1. half-Heusler TiCoSb, -0.75% biaxial strain in the (001) plane: DFT (r2SCAN) volume 16.5 Å³/atom
2. SrCaZr2N4 (space group P4mm), on the lattice of SrCaTi2N4: DFT (r2SCAN) lowest optical phonon at the zone centre (negative if imaginary) 27.64 cm⁻¹
3. CaN2Cl2 (space group C2/m), +0.8% biaxial strain in the (001) plane: r2SCAN+D3(BJ) volume 26.0 Å³/atom
4. GaIn4BAs6 (space group Cm): hybrid DFT (HSE06) (remark: doubtful: the gap is so narrow that the bands may be inverted) hole mass (harmonic mean over directions) 0.075 m_e
5. Na3H2At (space group I4/mmm), +1% biaxial strain in the (001) plane: HISS+SOC calculated band gap 4.00 eV
6. CdSnZn2Te4 (space group I-4): r2SCAN+D3(BJ)-ATM (remark: without LO-TO splitting) highest zone-center phonon frequency 177 cm-1
7. InGa2Al3As4BiSb (space group Cm): optB86b-vdW (remark: doubtful: it includes the strain energy of another functional's geometry) formation energy -0.20 eV/atom
8. Hf2WN3 (space group Immm): r2SCAN+SOC density of states within about 0.2 eV of the Fermi level 0.304 states/eV per atom
9. YLa (space group P-3m1): PET-OMAD-S (machine-learned potential) lowest optical phonon at the zone centre (negative if imaginary) -27.39 cm⁻¹
10. CaInAsO (space group P63mc): r2SCAN+D3(BJ)-ATM mean electron effective mass 0.18 m_e
11. In2GaN2As (space group P3m1): PET-OMat-S (machine-learned potential) formation energy 0.02 eV/atom
12. SbBiTeSe2 (space group Cm): HSE06+D3(BJ) calculated band gap 0.92 eV; vs lab value: SbBiTeSe2 (alloy, R-3m): band gap 0.26 eV (5 K, onset of infrared transmittance)